{"formula": "cotunnite (PbCl2)", "sg": "Pnma", "case": "(010) surface, 9.0 Å film", "xc": "r²SCAN", "surface formation energy [J m-2]": 0.16}
{"formula": "diamond cubic elemental silicon", "sg": "No. 227", "expt.": "volume = 20.02 Å³/atom (300 K, diffraction)", "xc": "AM05", "V/N [Å³ per atom]": 20.1}
{"formula": "Hf2SeS3", "sg": "P-3m1", "xc": "r2SCAN+rVV10", "V/N [Å³ per atom]": 23.2}
{"formula": "stannous tungstate", "sg": "No. 109", "case": "(110)-oriented surface, 9.5 Å thick film", "xc": "GGA-PBEsol", "remark": "doubtful: the cell isn't fully relaxed", "VBM depth below vacuum [eV]": 6.20}